DFT results

compound & symmetry & case & observed & functional & remark & result \\
\hline
CsK(OH)$_{2}$·6H$_{2}$O & Amm2 & - & - & r2SCAN+rVV10 & - & V/N 9 Å³/atom \\
BiOBr & Pnma & - & BiOBr (P4/nmm): volume 20.64 Å³/atom (diffraction) & r2SCAN+rVV10 & - & V/N 22 Å³/atom \\
RbCa$_{2}$Tl & Fm-3m & - & - & hybrid DFT (HSE06) & - & theoretical VBM–CBM gap 0.0 eV \\
NiSb$_{2}$Si$_{2}$O$_{10}$ & P-1 & - & - & r2SCAN+U & - & density 4.77 g/cm³; ΔE vs. competing phases 100 meV/atom \\
FeZn & P4/mmm & - & - & DFT (PBE) & - & largest site-resolved magnetic moment 2.42 μB; magnetisation μ$_{0M}$ 1.07 T; Fermi-level spin polarization magnitude 24 %; FM stabilisation energy against the most favourable competing order 65 meV per magnetic atom \\
AgCd$_{2}$GaS$_{4}$ & Pmn2$_{1}$ & - & volume 23.30 Å³/atom (293 K, diffraction) & DFT (r2SCAN) & - & V/N 23 Å³/atom \\
calcite-type manganese carbonate & - & double counting: following, kelvin: 600 & - & PBEsol+DMFT at 600 K, paramagnetic & - & theoretical energy gap of the paramagnetic state from dynamical mean-field theory 4.7 eV; DMFT long-time local moment along one axis in the paramagnetic state, maximum over sites 4.9 μB; largest equal-time local moment ⟨m_z²⟩^(1/2) from dynamical mean-field theory (DMFT) 4.87 μB \\
La$_{2}$BrCl$_{2}$ & C2/m & - & - & HSEsol & - & V/N 31 Å³/atom \\
NaNi$_{2}$SbO$_{6}$ & R3 & - & - & DFT (PBE) & - & V/N 11 Å³/atom \\
Sc$_{2}$Pt$_{2}$Sn & P4/mbm & - & - & DFT (r2SCAN) & - & ΔE$_{f}$ -1.2 eV/atom \\
Ga(IO$_{3}$)$_{3}$ & P6$_{3}$ & - & band gap 3.94 eV (powder, optical measurement) & r2SCAN+rVV10 & - & theoretical VBM–CBM gap 3.8 eV \\
Zn$_{3}$AsI$_{3}$ & Pm & - & - & r2SCAN+rVV10 & - & ΔE$_{f}$ -0.5 eV/atom \\
MnF$_{4}$ & I4$_{1}$/a & - & - & DFT (r2SCAN) & - & density 3.62 g/cm³; ΔE vs. competing phases -109 meV/atom; E$_{coh}$ 3.92 eV/atom \\
LaN$_2$Sc & #129 & - & - & hybrid DFT (HSE06) & - & magnetization M 0.0 μB per atom \\
Ba$_{2}$P$_{2}$PoS$_{5}$ & P-1 & - & - & r2SCAN+rVV10 & the crystal is unstable & energy to release solid elemental sulfur 0.87 eV per S atom \\
EuGd$_{2}$Se$_{4}$ & I-42d & - & - & DFT (PBE) & - & theoretical VBM–CBM gap 0.2 eV \\